With PBE, we obtain for Co3BiO8 (R-3m, rhombohedral) a calculated band-gap energy of 0.00 eV. With PBEsol, we obtain for Pb2TeS (R-3m, rhombohedral) (biaxially strained by +3% in the (0001) plane) (remark: without LO-TO splitting) a maximum zone-center phonon frequency (no LO-TO splitting) of 161 1/cm. Calculations on Ba2SrTi3O9 (Amm2, orthorhombic) (under biaxial strain of +1.6% in the (001) plane, other dimensions fixed) with rigid-ion Morse (force field) (remark: doubtful) yield a ΔE vs. the undeformed cell of 7.720 meV per atom and an average in-plane stress (tensile positive) of 5.906 GPa. Calculations on ScAlSi2O7 (C2, monoclinic) with SevenNet-l3i5 (machine-learned potential) (remark: without LO-TO splitting) yield a maximum zone-center phonon frequency (no LO-TO splitting) of 1061 1/cm. Calculations on In4Al2P3Sb3 (Cm, monoclinic) (biaxially strained by -1.5% in the (001) plane) with PBEsol yield a longest In bond length in the first coordination shell of 2.799 Å and a lattice strain Δd/d0 of the (001) planes of 1.071 %. With PBE, we obtain for α-niobium hemicarbide (Pnma, orthorhombic) (-1.6% strain applied along the [010] axis) a density of states within about 0.4 eV of the Fermi energy of 0.410 states/eV per atom. When SiO2 (P6422) is measured, the volume is 13.23 Å³/atom (diffraction). With non-SCC DFTB (tight binding), we obtain for silicon(IV) oxide (P6_422, hexagonal) an average volume per atom of 13.0 Å3/atom. With PBEsol, we obtain for Pt2Co2GeSi3 (Pm, monoclinic) an average volume per atom of 13.4 Å3/atom. With optB88-vdW, we obtain for ZrVSi2 (Pmmm, orthorhombic) a calculated band-gap energy of 0.00 eV. With SevenNet-l3i5 (machine-learned potential), we obtain for Ba2TiZrO6 (P4/mmm) a bulk modulus K of 154 GPa. Calculations on CoPd2Si6 (Immm) with PET-OMat-S (machine-learned potential) (remark: without LO-TO splitting) yield a maximum zone-center phonon frequency (no LO-TO splitting) of 345 1/cm. Calculations on YAl3InN5 (Imm2, orthorhombic) (constrained to the YSc3InN5 lattice) with PBE (remark: doubtful) yield a mh* (harmonic average over directions) of 0.258 m0. With r2SCAN, we obtain for PbSnO2 (R3m, rhombohedral) (biaxially strained by +1.5% in the (0001) plane) an average volume per atom of 18.5 Å3/atom. With PBEsol, we obtain for NaInI2O6 (Pc) (remark: doubtful: the cell's symmetry or starting geometry may have kept it from a lower structure) an average volume per atom of 21.5 Å3/atom. Calculations on an atomically thin sheet of gallium monosulfide (isotropic in-plane strain of +3%) with PBEsol yield an ionization potential (IP) of 6.06 eV. Calculations on Sb5GaN4As2 (P31m, trigonal) with SevenNet-0 (machine-learned potential) yield a ΔHf of 0.35 eV atom⁻¹. Calculations on BiSbSe2Te (C2/m, monoclinic) (-1% strain applied along the [001] axis) with PET-OMAD-S+D3(BJ) (machine-learned potential) yield an average volume per atom of 27.2 Å3/atom. Calculations on GeSiO4 (P321, trigonal) with r2SCAN (remark: doubtful: it includes the strain energy of another functional's geometry) yield a ΔHf of -2.38 eV atom⁻¹. With revPBE+D3(BJ), we obtain for BaPbO2 (Pma2) a calculated band-gap energy of 1.70 eV. With PBE, we obtain for TiHf2NbO8 (C2/m, monoclinic) an average volume per atom of 12.2 Å3/atom. Calculations on Ba3PbSn4O12 (Pmm2, orthorhombic) with PBE yield an average volume per atom of 14.9 Å3/atom. In experiments on BP (F-43m), the bulk modulus is 173 GPa. Calculations on zinc-blende BP (F-43m) with LAK yield a bulk modulus K of 168 GPa. With HSE06@PBE, we obtain for InNbO2Te2 (P2_1, monoclinic) (-1% strain applied along the [001] axis) a calculated minimum vertical band gap of 1.157 eV. Calculations on Na6CdI8 (Fm-3m) with PET-OMAD-S (machine-learned potential) yield a polycrystalline P-wave velocity of 2.485 km s⁻¹, a transverse wave speed cT in a polycrystalline solid of 1.518 km s⁻¹ and a Debye temperature derived from elastic moduli of 152.9 K.